Computed values

Co₂NiSn (P4/mmm)
functional: DFT-HSE06
remark: doubtful: it relaxed to a cell whose proportions differ from the given one's by over 8%
elastic constant C13: 76.10 GPa
elastic constant C33: 238.0 GPa
elastic constant C44: 29.47 GPa
largest spin moment on one atom: 1.979 μB
Poisson's ratio (Hill average): 0.374
longitudinal speed of sound in a polycrystal: 4.545 km/s

TaNiGe (Imm2)
functional: SevenNet-0 (machine-learned potential)
bulk modulus: 171 GPa

AgAuGa₂Se₄ (I4̄), +2.25% uniaxial strain along [100]
functional: r2SCANh
calculated smallest direct gap: 0.753 eV

Nb5Ge3 (I4/mcm), +1% biaxial strain in the (100) plane, other dimensions held
functional: DFT-r2SCAN
mean distance to the nearest neighbour: 2.644 Å
shortest distance from Ge to its first shell of neighbours: 2.555 Å
longest distance from Ge to its first shell of neighbours: 3.037 Å

dibarium ferrite (Ba₂Fe₂O₅) (P4/mmm), spins up-up-down-down
functional: MS-PBEl
largest spin moment on one atom: 3.604 μB
experiment: BaFeO2.5 (monoclinic vacancy-ordered perovskite, P21/c): ordered moment 3.8 μB (for Fe, 300 K, neutron powder diffraction)

Sc₂MnRh₃ (P3̄m1)
functional: PET-OMat-S (machine-learned potential)
elastic constant C44: 60.94 GPa
Poisson's ratio (Hill average): 0.295
longitudinal speed of sound in a polycrystal: 5.279 km/s
transverse speed of sound in a polycrystal: 2.846 km/s
elastic Debye temperature: 376.1 K

NbVCo6 (P-6m2)
functional: DFT-r2SCAN
volume: 11.1 Å³/atom

NpSi (P21/m), +3% biaxial strain in the (100) plane
functional: DFT-PBEsol
density of states within about 0.4 eV of the Fermi level: 2.309 states/eV per atom
largest spin moment on one atom: 3.207 μB
energy relative to the unstrained cell: 21.82 meV/atom
mean in-plane stress, positive in tension: 5.364 GPa

tetragonal AGS
functional: PET-OMat-S (machine-learned potential)
volume: 22.1 Å³/atom
experiment: volume 21.30 Å³/atom (diffraction)

CrTi₂NbN₄ (C2/m)
functional: MACE-MPA-0 (machine-learned potential)
remark: without LO-TO splitting
top optical phonon: 526 cm-1

PbGaBO4 (Pnma)
functional: DFT-r2SCAN
hole mass (harmonic mean over directions): 2.941 m_e

Hf₂N₂O (C2/m)
functional: DFT-HSE06
calculated smallest direct gap: 3.411 eV

C₄H₄N₈O₂ (P2₁/c), -1.2% uniaxial strain along [001]
functional: HSE06+D3
volume: 10.1 Å³/atom
experiment: unstrained C4H4N8O2 (P21/c): volume 10.03 Å³/atom (153 K, diffraction)

C10H4N2S2 (P-1), at 4 GPa
functional: r2SCAN+D3(BJ)
volume: 10.4 Å³/atom
experiment: C10H4N2S2 (P-1) at ambient pressure: volume 12.78 Å³/atom (173 K, diffraction)

Zn2Ga3AlIn2 (Immm)
functional: DFT-HSE06
density of states within about 0.2 eV of the Fermi level: 0.282 states/eV per atom

Zr₂PdMn₃Al₂ (P3m1), +0.8% biaxial strain in the (10-10) plane
functional: DFT-PBEsol
volume: 16.1 Å³/atom

Ga₇P₃As₄ (R3m)
functional: DFT-PBEsol
hole mass (harmonic mean over directions): 0.145 m_e

RbErS₂ (R3̄m)
functional: SevenNet-0 (machine-learned potential)
volume: 27.2 Å³/atom
experiment: volume 26.67 Å³/atom (293 K, diffraction)

MnFeCo2Ni (Fmm2), +2.4% biaxial strain in the (001) plane, other dimensions held
functional: vdW-DF2
net moment: 1.42 μB/atom

Li2SiSeO6 (R3)
functional: MS2
energy of formation: -1.75 eV/atom

Zr₃SeTe₅ (P3m1)
functional: HSE06+D3(BJ)
calculated band gap: 0.00 eV

LaHfNO₂ (Pmma), at 7.5 GPa
functional: DFT-PBEsol
mean electron mass: 0.49 m_e

yttrium orthoarsenate (YAsO₄) (P2₁/c)
functional: SevenNet-l3i5 (machine-learned potential)
lowest optical phonon at the zone centre (negative if imaginary): -68.31 cm⁻¹

LaCuGe (P6̄m2), on the lattice of UCuGe
functional: DFT-PBEsol
mean distance to the nearest neighbour: 2.582 Å
mean distance from the La site to its 12 nearest neighbours: 3.026 Å

NiAg2Mn2O6 (R3)
functional: DFT-r2SCAN
remark: doubtful
hole mass (harmonic mean over directions): 4.606 m_e

C20H12F2N4O4 (C2/c), +1.5% biaxial strain in the (100) plane
functional: optB88-vdW
calculated smallest direct gap: 1.497 eV

Ti3W3Al2C4 (P3m1), +1.6% uniaxial strain along [0001]
functional: WC
density of states within about 0.4 eV of the Fermi level: 0.397 states/eV per atom

γ-germanium monotelluride, at 2 GPa
functional: rev-vdW-DF2
volume: 25.9 Å³/atom
experiment: GeTe (Fm-3m) at ambient pressure: volume 27.16 Å³/atom (diffraction)

YLu2TaO7 (Cmcm), +2.25% biaxial strain in the (001) plane
functional: PBE0
calculated band gap: 5.74 eV

Li2PbSnS2Se2 (P2), -0.75% biaxial strain in the (001) plane
functional: DFT-r2SCAN
volume: 23.9 Å³/atom

C₆H₄S₄ (P2₁/c), at 1.5 GPa
functional: r2SCAN+D3(BJ)
lattice constant a: 13.31 Å
lattice constant b: 3.740 Å
lattice constant c: 17.54 Å
density: 1.954 g/cm³
mean distance to the nearest neighbour: 1.305 Å
shortest distance from S to its first shell of neighbours: 1.733 Å

Ca₂Sc₂O₅ (Pbam), at 6 GPa
functional: ωB97X
calculated band gap: 10.30 eV